Task: estimate the LAK result for orthorhombic ordered Hf0.25Zr0.25Ti0.5TaGe (Amm2, no. 38) (remark: doubtful: it includes the strain energy of another functional's geometry).
Answer: energy of mixing ΔE_mix (reference states: HfTiTa2Ge2 and ZrTiTa2Ge2, both in space group I4mm) 0.297 meV per atom

Task: estimate the r2SCAN+D3(BJ)-ATM result for hexagonal BiOF (P63mc, no. 186).
Answer: min. optical phonon freq. at Γ (imag. as negative) 54.46 cm^-1, direction-averaged optical dielectric constant 5.428, zero-frequency electronic refractive index (directional average) 2.330 and birefringence Δn (n_e − n_o) 0.061
Experimentally, BiOF (zavaritskite, P4/nmm) has a refractive index of 2.213 (at 589 nm).

Task: estimate the DFT-r2SCAN result for trigonal WVS2Se2 (P3m1, no. 156).
Answer: average DOS within approximately ±0.2 eV of the Fermi level 0.149 states/eV per atom, electron spin polarization in an energy window around E_F -64.22 % and maximum local spin moment 0.980 Bohr magnetons

Q: What does DFT-PBEsol give for tetragonal BaPdGeSi2 (I4mm, no. 107)?
A: The compression modulus is 85 GPa.

Q: What does DFT-PBEsol give for orthorhombic InBPAs (Pmm2, no. 25)?
A: The average DOS within approximately ±0.2 eV of the Fermi level is 0.099 states/eV per atom, the arithmetic mean of the Voigt and Reuss shear moduli is 42.64 GPa, the modulus of elasticity (Hill average) is 110.5 GPa, the Poisson's ratio from the Hill-averaged bulk and shear moduli is 0.295, the Vickers hardness (empirical model) is 6.439 GPa and the longitudinal acoustic velocity (polycrystalline average) is 5.345 km/s.

Task: estimate the DFT-PBEsol result for tetragonal NiPt2Zn (P4/mmm, no. 123).
Answer: average DOS within approximately ±0.2 eV of the Fermi level 1.018 states/eV per atom, mean magnitude of the group velocity on the Fermi surface 3.373 10⁵ m/s, electron spin polarization in an energy window around E_F 0.50 %, arithmetic mean of the Voigt and Reuss shear moduli 78.24 GPa, modulus of elasticity (Hill average) 210.2 GPa and c11 310.8 GPa

Task: estimate the GFN1-xTB (tight binding) result for Ga6P5Sb (P3m1).
Answer: compression modulus 67 GPa

Q: What does mBJ give for tetragonal BeOsSi (I4mm, no. 107)?
A: The calculated E_gap is 0.6 eV.

Q: What does DFT-PBEsol give for rhombohedral TiTaCN (R-3m, no. 166) (remark: without LO-TO splitting)?
A: The ω_max(Γ) is 713 cm^-1.

Task: estimate the DFT-r2SCAN result for Cu10SnGe (C2/m).
Answer: average DOS within approximately ±0.4 eV of the Fermi level 0.276 states/eV per atom, Γ-point frequency of the computational cell's topmost phonon branch 239.7 cm^-1 and energy of mixing ΔE_mix (reference states: Cu5Ge and Cu5Sn, both in space group Cmmm) 7.164 meV per atom

Task: estimate the MACE-MPA-0 (machine-learned potential) result for tetragonal ordered Ta0.5Nb0.5W0.5Mo0.5 (I4/mmm, no. 139).
Answer: aggregate shear-wave velocity V_S 2.470 km/s and Debye temperature derived from elastic moduli 322.1 K

Q: What does DFT-PBEsol give for scheelite SrWO4 (remark: without LO-TO splitting)?
A: The ω_max(Γ) is 912 cm^-1.
In experiments on it, the highest zone-centre phonon is 921 cm⁻¹ (room-temperature Raman scattering).

Task: estimate the optPBE-vdW result for triclinic AgBi3S6 (P-1, no. 2) (uniaxial [010] strain of +1.6%, laterally clamped).
Answer: min. optical phonon freq. at Γ (imag. as negative) 26.75 cm^-1

Task: estimate the DFT-r2SCAN result for cubic VInF3 (Pm-3m, no. 221) (biaxial ε_∥ = -3%, (111) plane).
Answer: calculated E_gap 1.0 eV

Task: estimate the DFT-PBEsol result for orthorhombic YAl (Cmcm, no. 63).
Answer: V/N 24 A^3/atom

Task: estimate the PET-OMAD-S (machine-learned potential) result for rhombohedral Cs3Ag3As2 (R-3m, no. 166).
Answer: V/N 32 A^3/atom